Sc4Ni4Ge7 in I4/mmm, (301) surface, no spin by r²SCAN → work function Φ 4.4 eV
Ca2ZnN2 in I4/mmm by r²SCAN (remark: without LO-TO splitting) → highest optical phonon frequency at Γ 690 cm⁻¹
Ga2Si2O7 in P-1, temperature: 300 by r²SCAN → c-axis lattice thermal conductivity at room temperature from the Boltzmann transport equation with r2SCAN 14.56 W/m-K
Cu2V2O7 in P-1 by r²SCAN+U → largest local moment 0.72 μB, magnetization 0.00 T, magnetic energy difference ΔE = E_other − EFM (lowest-energy other order) -4 meV per magnetic atom [experiment: Cu2V2O7 (Fdd2): ordered moment = 0.93 μB (for Cu, neutron diffraction)]
RhSbS(110) surface in P213 by r²SCAN → E_surf 1.4 J/m²
Bi3Te4 in R-3m by isotropic Eliashberg theory in r²SCAN → superconducting critical temperature Tc (isotropic Migdal–Eliashberg, r2SCAN) 5.1 K
TaGa2 in I41/amd by r²SCAN → average volume per atom 16 Å³ per atom
LaYO2(O2) in Cm by HSE → average volume per atom 14 Å³ per atom
Ga2SnTe in I-42d by r²SCAN → r2SCAN-BTE phonon thermal conductivity at room temperature, maximised over all directions 9.19 W/m-K
MgZn2As2 in P-3m1 by r²SCAN+rVV10 → ρ_calc 5.39 g/cc, energy above the convex hull of competing phases -29 meV per atom, cohesive energy 2.69 eV atom⁻¹
Sb4Te3S3 in R3m by AMSET without the carriers' screening of phonons (r²SCAN's bands fitted to HSE06's, with spin-orbit coupling) → AMSET-calculated hole mobility μh at 600 K 21 cm²/Vs, (S²σ)_max for hole doping (AMSET, T = 600 K) 6.7 μW/(cm K²), AMSET thermopower at 600 K for 10¹⁹ cm⁻³ hole doping 260 μV/K, figure of merit zT at 600 K and optimal hole doping, using an assumed value of κl 0.34, hole mobility μh at 600 K along the second-highest-mobility axis (AMSET) 29 cm²/Vs, intrinsic hole–polar-phonon scattering rate at 600 K 125.2 per ps
β-Ca3N2 by r²SCAN with the gap of HSE06, with independent particles → extinction coefficient k of the film at 532 nm 0.21, real part of the film's complex refractive index at 532 nm 2.73